We ran PBEsol on ordered PdTe0.5Se1.5 (space group #4) (-0.5% uniaxial strain along [001]) and found that its maximum first-shell bond length around selenium is 2.661 angstrom and its average Poisson strain is 0.182 %.
We ran PET-OMat-S (machine-learned potential) on Na2Zn2CSe (space group P4mm) (+2.4% uniaxial strain along [001]) and found that its average volume per atom is 19 Å³ per atom.
We ran GFN1-xTB (tight binding) on 24R-CSi (+1% biaxial strain in the (0001) plane) and found that its average volume per atom is 11 Å³ per atom. In experiments on unstrained CSi (24-layer polytype, R3m), the volume is 10.37 Å³/atom (diffraction).
We ran PBE on ErCo6Sn4Ge2 (space group P6/mmm) and found that its average volume per atom is 15 Å³ per atom.